| Formula | System | Functional | Remark | Formation energy [eV per atom] | experiment |
|---|---|---|---|---|---|
| beta-GaS | started as P63/mmc | HSE06+D3(BJ) | doubtful: it includes the strain energy of another functional's geometry | -0.83 | formation enthalpy -210 kJ/mol, or -1.088 eV/atom (298 K) |